Calculated properties

K2P3 in Fddd by r2SCAN meta-GGA => atomic volume 28.8 Å3/atom
Ti3VN in P2/m, #10 by r2SCAN meta-GGA => atomic volume 13.8 Å3/atom
BaMgSi in P4/nmm by r2SCAN meta-GGA => atomic volume 28.3 Å3/atom; vs measured: volume = 27.88 Å³/atom (diffraction)
Cr8SnMo7F48 in R-3, #148 by r2SCAN+U => atomic volume 13.0 Å3/atom
HgIn2S4 thiospinel by r2SCAN meta-GGA => atomic volume 23.4 Å3/atom; vs measured: volume = 22.57 Å³/atom (diffraction)
BaNb2O6 in Pbam, #55 by r2SCAN meta-GGA => atomic volume 13.9 Å3/atom; vs measured: BaNb2O6 (P21/c): volume = 13.86 Å³/atom (diffraction)
Li2TeCl6 in P-31m, #162 by r2SCAN+D4 => atomic volume 23.5 Å3/atom
La3IrPt in R3 by r2SCAN meta-GGA => atomic volume 27.4 Å3/atom